DFT results

[G0W0@r2SCAN] Li2Ta4O11 [R-3c], start: r²SCAN: least direct gap by G0W0 from r2SCAN = 5.59 eV, excess of the least direct gap over the band gap by G0W0 from r2SCAN = 0.15 eV
[G0W0@r2SCAN] Ga4 P1 Sb3 [P4̄3m, No. 215], start: r²SCAN: least direct gap by G0W0 from r2SCAN = 0.90 eV, excess of the least direct gap over the band gap by G0W0 from r2SCAN = 0.27 eV
[G0W0@r2SCAN] chalcopyrite magnesium silicon phosphide, start: r²SCAN: least direct gap by G0W0 from r2SCAN = 2.34 eV, excess of the least direct gap over the band gap by G0W0 from r2SCAN = 0.00 eV [measured: band gap 2.34 eV (chalcopyrite, UV-vis-NIR transmittance)]
[G0W0@r2SCAN] ZrSnO4 [P2/c], start: r²SCAN: least direct gap by G0W0 from r2SCAN = 5.88 eV, excess of the least direct gap over the band gap by G0W0 from r2SCAN = 0.11 eV
[G0W0@r2SCAN] LaSnSbO6 [P312], start: r²SCAN: least direct gap by G0W0 from r2SCAN = 5.91 eV, excess of the least direct gap over the band gap by G0W0 from r2SCAN = 0.15 eV
[G0W0@r2SCAN] KZrSnF7 [Pmna], start: r²SCAN: least direct gap by G0W0 from r2SCAN = 7.58 eV, excess of the least direct gap over the band gap by G0W0 from r2SCAN = 0.22 eV
[G0W0@r2SCAN] Sb4 Si1 Te7 [P3̄m1, No. 164], start: r²SCAN: least direct gap by G0W0 from r2SCAN = 0.57 eV, excess of the least direct gap over the band gap by G0W0 from r2SCAN = 0.00 eV
[G0W0@r2SCAN] Al1 Sb1 Te1 Zn1 [R3m, No. 160], start: r²SCAN: least direct gap by G0W0 from r2SCAN = 2.29 eV, excess of the least direct gap over the band gap by G0W0 from r2SCAN = 0.00 eV
[G0W0@r2SCAN] rutile GeO2 [P42/mnm], start: r²SCAN: least direct gap by G0W0 from r2SCAN = 4.61 eV, excess of the least direct gap over the band gap by G0W0 from r2SCAN = 0.00 eV [measured: band gap 4.68 eV (rutile, 10 K, optical absorption)]
[G0W0@r2SCAN] chalcopyrite ZnSiAs2 [I-42d], start: r²SCAN: least direct gap by G0W0 from r2SCAN = 1.93 eV, excess of the least direct gap over the band gap by G0W0 from r2SCAN = 0.00 eV [measured: smallest direct gap 2.12 eV (chalcopyrite, 300 K, A transition, pseudodirect material)]